Calculated properties

[HSE06@PBE] ordered Rb0.5K0.5Cl [P4/mmm], (110) facet, 9.8 Å film: calculated band gap = 5.98 eV
[PBEsol] BiF3 [Pnma]: average volume per atom = 13.3 Å³ per atom [lab value: BiF3 (Fm-3m): volume = 12.09 Å³/atom (295 K, diffraction)]
[PBEsol] Al3GaO6 [Cm], neutral Ga-on-Al antisite (site 3 of 3), 30-atom cell: mean radial displacement of the defect's first coordination shell (positive outward) = 0.060 Å, largest atomic shift in the host crystal = 0.070 Å
[LDA] 2H-WS2 [P6_3/mmc], point defect N_S, under +2% of biaxial strain in the (0001) plane, 1 in 16 (remark: doubtful: it includes the strain energy of another functional's geometry): energy of substitution = 1.40 eV
[r2SCAN] W2CO [P3m1], (11-20) facet, 8.8 Å film: mean density of states in a window of roughly ±0.2 eV centred on E_F = 0.293 states/eV per atom
[LDA] NiAl2 [Immm], (001) facet, 16.0 Å film: surface energy per unit area = 1.83 J/m^2
[PBEsol] Ti2N [Fddd]: unit cell dimension a = 5.806 Å, unit cell dimension b = 5.809 Å, c-axis lattice parameter = 8.775 Å, volumetric mass density = 4.926 g/cm^3, average nearest-neighbor distance ⟨d_NN⟩ = 2.030 Å, average distance between N and its 6 nearest neighbours = 2.050 Å [lab value: Ti2N (P42/mnm): density = 4.91 g/cm³ (X-ray density)]
[PBE] S-phase MgCuAl2, (001) facet, 3.6 Å film: average nearest-neighbor distance ⟨d_NN⟩ = 2.548 Å, extent of the slab's atomic coordinates along the surface normal = 2.632 Å, minimum interatomic distance = 2.511 Å
[LDA] ordered In0.6Ga0.4P0.8As0.2 [Imm2] (remark: doubtful: it includes the strain energy of another functional's geometry): E_f = -0.25 eV per atom
[PBE+D3(BJ)] CdCl2-type CdBr2, 2D sheet, 1 layer: E_f = -1.02 eV per atom
[PET-OMat-S (machine-learned potential)] ThPd [Pnma], (001) surface, 14.5 Å film: surface energy per unit area = 1.27 J/m^2
[HSE06] SnGeSi [C2/m], (001) facet, 5.3 Å film, hydrogen-capped: electron affinity χ = 3.29 eV